Computed values

## trigonal HfSnTe4 [P3m1]
r2SCAN+D3(BJ) results
lowest optical phonon at the zone centre (negative if imaginary): 15.76 cm⁻¹

## tetragonal Mo2NiPtTi8 [I4/mmm], +1.5% (100) biaxial strain
HSE06 results
calculated band gap: 0.00 eV

## Ca2AuCu3 [Cm]
r2SCAN results
electron-phonon coupling constant λ: 0.210
electrons' mean free path at 300 K: 16.02 nm

## cubic CrIr3 [Pm-3m], -1.5% (110) biaxial strain
r2SCAN+SOC results
density of states within about 0.2 eV of the Fermi level: 0.664 states/eV per atom
largest spin moment on one atom: 2.392 μB
largest orbital moment on one atom, in size: 0.084 μB

## Si2Br [R-3m]
rev-vdW-DF2 results
remark: doubtful: two programs disagree under rev-vdW-DF2
lattice thermal conductivity along the c axis at 300 K: 1.055 W/(m K)

## trigonal NbS3TeV [P3m1]
HSE06+D3(BJ) results
calculated band gap: 0.00 eV

## monoclinic AsGe2Mg2P3 [C2]
r2SCAN results
remark: doubtful
mean electron mass: 0.39 electron masses

## In2B2NSb3 [P3m1]
HSEsol results
density of states within about 0.2 eV of the Fermi level: 0.123 states/eV per atom

## Cd3SnTe4 [I-42m]
HSE06 results
remark: doubtful
mean electron mass: 0.26 electron masses

## tetragonal GaGeInTe3 [I4mm]
r2SCAN results
lattice constant a: 4.206 Å
lattice constant c: 19.12 Å
density: 6.285 g/cm³
mean distance to the nearest neighbour: 2.869 Å
shortest distance from Ge to its first shell of neighbours: 2.753 Å
longest distance from Ge to its first shell of neighbours: 2.981 Å

## tetragonal AsGaIn4P4 [I-4m2]
LDA results
calculated smallest direct gap: 0.256 eV

## rhombohedral BrSbSr2 [R-3m]
PBE0 results
calculated smallest direct gap: 2.217 eV

## rhombohedral MgSSeZn [R3m], 0.5 GPa
r2SCAN results
lowest optical phonon at the zone centre (negative if imaginary): 41.48 cm⁻¹
mean electronic relative permittivity: 4.918
long-wavelength refractive index (mean over directions): 2.218
birefringence (extraordinary less ordinary index): -0.042

## orthorhombic Sb3Sc4Se [Pmm2]
HSE06 results
lowest optical phonon at the zone centre (negative if imaginary): 77.18 cm⁻¹

## rhombohedral In5N2P3 [R3m]
PET-MAD-S 1.6+D3(BJ) (machine-learned potential) results
energy of formation: -0.12 eV per atom

## Ga3AsSb2 [P63mc]
r2SCAN results
volume: 26.8 Å³ per atom

## trigonal Cu2Eu3Mg2P4 [P-3m1], at the lattice parameters of Ba3Mg2Cu2P4
r2SCAN results
calculated band gap: 0.00 eV

## hexagonal LiNbO2 [P63/mmc], -1% [11-20] uniaxial strain
MS0 results
calculated smallest direct gap: 1.819 eV

## In3AlP2N2 [Cmm2]
HSE06 results
remark: doubtful: it includes the strain energy of another functional's geometry
energy of formation: -0.18 eV per atom

## trigonal C4GeMoW2 [P3m1]
PET-OMat-S (machine-learned potential) results
lowest optical phonon at the zone centre (negative if imaginary): 40.37 cm⁻¹

## orthorhombic HNSr [Pnma]
r2SCAN results
lattice constant a: 7.534 Å
lattice constant b: 3.946 Å
lattice constant c: 5.596 Å
density: 4.098 g/cm³
mean distance to the nearest neighbour: 1.529 Å

## B1 OZn
vdW-DF-cx results
volume: 9.8 Å³ per atom
experimental value: OZn (P63mc): volume = 11.80 Å³/atom (diffraction)

## rhombohedral CaGa3LiRu [R3m]
r2SCAN+SOC results
volume: 17.5 Å³ per atom

## tetragonal Co2O6Sr3 [I4/mmm]
PBEsol results
bulk modulus: 125 GPa